LiBaGaP₂ (space group I4̄m2) was studied in r²SCAN, where its bulk modulus equals 56 GPa. Within Boltzmann equation in PET-MAD, on a structure that the potential relaxed and DFT didn't, CuAl₃SiAs₄Se (space group P1) (temperature: 300) is found to have a mean lattice thermal conductivity at 300 K by the Boltzmann equation in a learned potential of 12.17 W/(m K), a lattice thermal conductivity in its best direction at 300 K by the Boltzmann equation in a learned potential of 12.90 W/(m K), a lattice thermal conductivity in its worst direction at 300 K by the Boltzmann equation in a learned potential of 11.66 W/(m K), a ratio of the best direction's lattice thermal conductivity to the worst's at 300 K by the Boltzmann equation in a learned potential of 1.11, a mean lattice thermal conductivity with one isotope of each element at 300 K by the Boltzmann equation in a learned potential of 12.28 W/(m K) and a mean width of the phonons, as a share of their frequency, at 300 K by the Boltzmann equation in a learned potential of 0.87 %. Within vdW-DF3-opt2, HfTe5 (space group P21/m) is found to have a volume of 36.4 Å³/atom. As measured, HfTe5 (Cmcm) has a volume of 32.95 Å³/atom (diffraction). Rb₂SnTe₄ (space group P2₁/c) was studied in r2SCAN+rVV10, where its density equals 4.46 g/cm³, its energy above competing phases equals 65 meV/atom and its cohesive energy equals 2.84 eV/atom. Within r²SCAN, ordered Mg₀.₅Hg₀.₅O (space group R3̄m) is found to have a shear modulus of 29 GPa and a Young's modulus of 81 GPa. Ru4AlSi3 (space group R-3m) (spin-orbit: if heavy) was studied in r²SCAN, where its phonon-limited resistivity at 300 K along the best direction in r2SCAN, with any correction for spin-orbit coupling equals 5.84 μΩ cm, its ratio of the highest to the lowest resistivity by direction in r2SCAN, with any correction for spin-orbit coupling equals 1.20, its phonon-limited resistivity at 77 K by Ziman's formula in r2SCAN, with any correction for spin-orbit coupling equals 1.00 μΩ cm, its rise of the phonon-limited resistivity with temperature at 300 K in r2SCAN, with any correction for spin-orbit coupling equals 0.372 % per K, its Drude lifetime of the electrons at 300 K in r2SCAN, with any correction for spin-orbit coupling equals 23.9 fs and its plasma energy in r2SCAN, with any correction for spin-orbit coupling equals 5.75 eV. TiGe (space group Pnma) was studied in r²SCAN, where its highest zone-centre line's slope with pressure equals 4.19 cm⁻¹ per GPa, its highest zone-centre line's Grüneisen parameter equals 1.92, its highest Raman-active line's slope with pressure equals 4.19 cm⁻¹ per GPa, its least Grüneisen parameter of a zone-centre line above 50 cm⁻¹ equals 1.31, its bulk modulus under hydrostatic pressure equals 138 GPa and its highest vibration at Γ, without the longitudinal shift equals 302 cm⁻¹. the TlPbZrTaO₆(010) surface (space group Pmn2₁) was studied in r²SCAN, where its surface energy equals 0.97 J/m2. Within r²SCAN, B₂AsP (space group I4̄2d) is found to have an energy of formation of -0.29 eV/atom. MgRu₂O₈ (space group P1) was studied in r2SCAN+rVV10, where its density equals 3.30 g/cm³, its energy above competing phases equals 246 meV/atom and its cohesive energy equals 4.49 eV/atom. Within r²SCAN, La₃AlPo₆ (space group Cmc2₁) is found to have an energy of formation of -1.23 eV/atom. Within Boltzmann equation in r2SCAN, Ba₄ZrN₄ (space group P1̄) (temperature: 300) is found to have a mean lattice thermal conductivity at 300 K by the Boltzmann equation in r2SCAN of 1.06 W/(m K), a lattice thermal conductivity in its worst direction at 300 K by the Boltzmann equation in r2SCAN of 0.93 W/(m K), a ratio of the best direction's lattice thermal conductivity to the worst's at 300 K by the Boltzmann equation in r2SCAN of 1.37, a mean width of the phonons, as a share of their frequency, in r2SCAN at 300 K of 6.8 % and a share of the lattice thermal conductivity that is tunnelling between modes in r2SCAN at 300 K of 38 %.